In the lab, ZnTe (F-43m) shows a volume of 28.22 Å³/atom (diffraction).
Q: What does r²SCAN+rVV10 give for ZnTe (#136)?
A: The V/N is 30 A^3/atom.

Task: estimate the r²SCAN+U result for K₄Ni₃F₁₂ (#139) (remark: the magnetic order is undecided).
Answer: maximum local moment m_max 1.43 Bohr magnetons, Js 0.00 T, spin polarization ratio at the Fermi energy (absolute value) 0.0 % and lowest energy among non-FM spin configurations, referenced to FM -4 meV per magnetic atom

Q: What does r2SCAN give for HoCo₃B₂ (#191) (remark: 4f moments left out)?
A: The energy difference ΔE = E(AFM) − E(FM) with both states in the same structure is -16.0 meV per magnetic atom, the change in the magnetic energy difference (antiparallel minus parallel) per 1% volume increase is -0.94 meV per magnetic atom, the ratio of magnetic moment magnitudes, parallel to antiparallel spin order is 0.69 and the volume change on going from antiparallel to parallel spin order is -0.33 %.

Q: What does PBE give for NdPtSb (#186)?
A: The D_calc is 10.39 g/cm³ and the DOS at the Fermi level is 0.28 per eV per atom.

Q: What does r²SCAN+rVV10 give for K₄Cu₃Cl₈ (#139)?
A: The V/N is 26 A^3/atom.

Q: What does r2SCAN give for KNaAl₂H₈ (#148)?
A: The V/N is 14 A^3/atom.

Task: estimate the r2SCAN result for SrMnCrO₄ (#11).
Answer: V/N 13 A^3/atom

Task: estimate the r2SCAN result for LiIrPtGa₄ (#123).
Answer: Young's modulus of elasticity 100 GPa

Q: What does r²SCAN+U give for BeVO₂ (#156)?
A: The calculated smallest valence-to-conduction band separation at the same k-point is 2.74 eV.

As measured, LaCuOS (P4/nmm) has a volume of 17.00 Å³/atom (diffraction).
Task: estimate the PBE result for LaCuOS (#129).
Answer: V/N 17 A^3/atom

Task: estimate the r2SCAN result for KRhO₃ (#221).
Answer: maximum local moment m_max 1.07 Bohr magnetons, Js 0.47 T, spin polarization ratio at the Fermi energy (absolute value) 61 % and lowest energy among non-FM spin configurations, referenced to FM 21 meV per magnetic atom

In experiments on WTe2 (Pmn21), the density is 9.43 g/cm³.
Q: What does r²SCAN+D4 give for WTe₂ (#62)?
A: The D_calc is 9.15 g/cm³, the energy above the lowest-energy combination of other phases is -70 meV/atom and the DOS at the Fermi level is 0.13 per eV per atom.

Task: estimate the PBE result for MnP₂ (#58).
Answer: maximum local moment m_max 0.98 Bohr magnetons, Js 0.29 T, spin polarization ratio at the Fermi energy (absolute value) 100 % and lowest energy among non-FM spin configurations, referenced to FM 19.3 meV per magnetic atom

Task: estimate the PBEsol+DMFT at 600 K, paramagnetic result for CoSbO4 (I41md) (double counting: following, kelvin: 600).
Answer: Eg (DMFT, paramagnetic) 2.0 eV, maximum persistent local moment μ_loc (one Cartesian component, paramagnetic DMFT) 3.7 Bohr magnetons and largest single-axis instantaneous local moment from dynamical mean-field theory 3.75 Bohr magnetons

Q: What does PBEsol give for KLiSi₂O₅ (#9)?
A: The net magnetic moment μ is 0.0 μ_B/atom.

Task: estimate the PBE result for BaI₂ (#136).
Answer: net magnetic moment μ 0.0 μ_B/atom